First-principles data

Calculations on calcium nickel boride (Ca₃Ni₇B₂) (space group R-3m) with r2SCAN yield a logarithmic average phonon frequency ω_log in r2SCAN of 23.5 meV and a r2SCAN product λ⟨ω²⟩ of EPC constant and mean square phonon frequency of 141 meV².
Calculations on G-phase Fe₁₆Ta₆Si₇ (space group Fm-3m) with r2SCAN yield a D_calc of 9.94 g cm⁻³, a decomposition energy (negative if stable) of 54 meV atom⁻¹, a cohesive energy of 5.66 eV/atom and an electronic density of states at the Fermi level N(E_F) of 0.55 per eV per atom.
With r2SCAN, we obtain for intermetallic Zr₂Ni₂Sn (space group P4/mbm) a shear modulus of 67 GPa and a Young modulus of 175 GPa.
With HSE06, we obtain for Er2OS2 (space group P21/c) (remark: 4f moments left out) a net spin moment of 0.00 μB/atom.
With r2SCAN+rVV10, we obtain for the (1 2 -1) surface plane of As₄Se₄ (space group P2₁/c) a specific surface energy of 0.21 J m-2.
With r2SCAN, we obtain for the (1 1 0) surface plane of cobalt carbide (Co₂C) (space group Pnnm) a specific surface energy of 2.06 J m-2.
Calculations on SiICl₂ (space group C2/m) with rev-vdW-DF2 yield a net spin moment of 0.00 μB/atom.
Calculations on the (0001) surface plane of 1T-ZrS₂ with r2SCAN yield a specific surface energy of 0.04 J m-2.
Calculations on monoclinic K₂TeBr₆ (space group P2₁/c) with HSE06 yield a calculated bandgap of 2.76 eV. In experiments on K2TeBr6 (P21/c), the optical gap is 2.17 eV (optical).
With r2SCAN, we obtain for the (21-30) surface plane of scandium rhodium aluminum silicide (Sc₃RhAl₃Si₂) (space group P-62m) a specific surface energy of 1.63 J m-2.
Calculations on GaAg₂BSe₄ (space group I-4) with r2SCAN yield a net spin moment of 0.00 μB/atom.
With AFQMC on cohesion (with the RPA's size correction), we obtain for lead oxide (PbO₂) (space group I-42d) an atomisation energy per atom calculated with AFQMC of 3.616 eV/atom and a correlation share of E_coh of 67 %. Experimentally, PbO2 (P42/mnm) has a cohesive energy of 970.7 kJ/mol (standard enthalpy of atomisation at 298 K).
Calculations on defect chalcopyrite In₂ZnSe₄ with G0W0@r2SCAN yield a calculated E_g,dir − E_g (G0W0, no excitonic effects) of 0.00 eV.
Calculations on cobalt gallium germanide (Co₅Ga₄Ge) (space group P4/mmm) with r2SCAN yield a D_calc of 9.15 g cm⁻³, a decomposition energy (negative if stable) of 42 meV atom⁻¹, a cohesive energy of 4.02 eV/atom and an electronic density of states at the Fermi level N(E_F) of 0.34 per eV per atom.
Calculations on Cr₃GeN (space group P-42₁m) with PBEsol yield an E_f of -0.36 eV/atom.
With r2SCAN, we obtain for MgAg₂GeTe₄ (space group I-4) an E_f of -0.33 eV/atom.
Calculations on α-Mn₃O₄ with r2SCAN+U, by a search for non-collinear orders yield a total magnetization from a noncollinear calculation of 0.00 μB per formula unit.
With r2SCAN+U, we obtain for lutetium copper oxide (LuCu₆O₈) (space group Fm-3m) a B_0 of 144 GPa.
With r2SCAN, we obtain for scandium iron germanide (Sc₄Fe₄Ge₇) (space group I4/mmm) a B_0 of 111 GPa.
With HSE06, we obtain for NaGeN (space group P6₃mc) a calculated bandgap of 2.67 eV.
Calculations on Th₂N₂Te (space group I4/mmm) with r2SCAN yield an atomic volume of 22.2 Å3/atom. Measurements on it find a volume of 21.81 Å³/atom (diffraction).
With r2SCAN, we obtain for the (0 0 1) surface plane of barium copper oxide (Ba₁₀Cu₅O₁₇) (space group Immm) a specific surface energy of 0.43 J m-2.
With r2SCAN, we obtain for TiNiSi-type RuScSi a D_calc of 6.04 g cm⁻³, a decomposition energy (negative if stable) of 32 meV atom⁻¹, a cohesive energy of 5.93 eV/atom and an electronic density of states at the Fermi level N(E_F) of 0.81 per eV per atom.
With r2SCAN, at 300 K with vibrations, we obtain for MgNi3Si2 (space group P63/mmc) a V(300 K) from r2SCAN with phonon contributions of 12.43 Å3/atom.
Calculations on the (1 1 0) surface plane of intermetallic Ta₂ReOs (space group Fm-3m) with r2SCAN yield a WF of 4.75 eV.
Calculations on TmCu3Ni4O12 (space group Im-3) with r2SCAN yield a smallest principal value of the plasma frequency tensor of 2.47 eV, a free-carrier plasma frequency along the direction where it is highest of 2.47 eV, a ħω_p,a of 2.47 eV, a b-axis plasma frequency of 2.47 eV, an ω_p (E ∥ c) of 2.47 eV and a root-mean-square Fermi speed ⟨v_F²⟩^(1/2) of 3.45 10⁵ m/s.
With r2SCAN, we obtain for intermetallic FeCo₄Ga₅ (space group P4/mmm) a shear modulus of 86 GPa and a Young modulus of 220 GPa.
With HSE06, we obtain for N₂H₆AsF₅ (space group Pnn2) a calculated bandgap of 7.01 eV.
With r2SCAN+rVV10, we obtain for RbAsO₂ (space group Pbcm) an atomic volume of 19.0 Å3/atom. As measured, it has a volume of 19.13 Å³/atom (diffraction).
With r2SCAN, we obtain for Li₃SbO₄ (space group P2/c) a D_calc of 4.55 g cm⁻³, a decomposition energy (negative if stable) of -42 meV atom⁻¹ and a cohesive energy of 4.35 eV/atom.
Calculations on gadolinium copper oxide (Gd₃CuO₆) (space group P-1) with HSE06 yield a calculated bandgap of 2.17 eV.
Calculations on the (01-11) surface plane of hexagonal La₂O₃ with r2SCAN yield an ionization energy of 5.01 eV.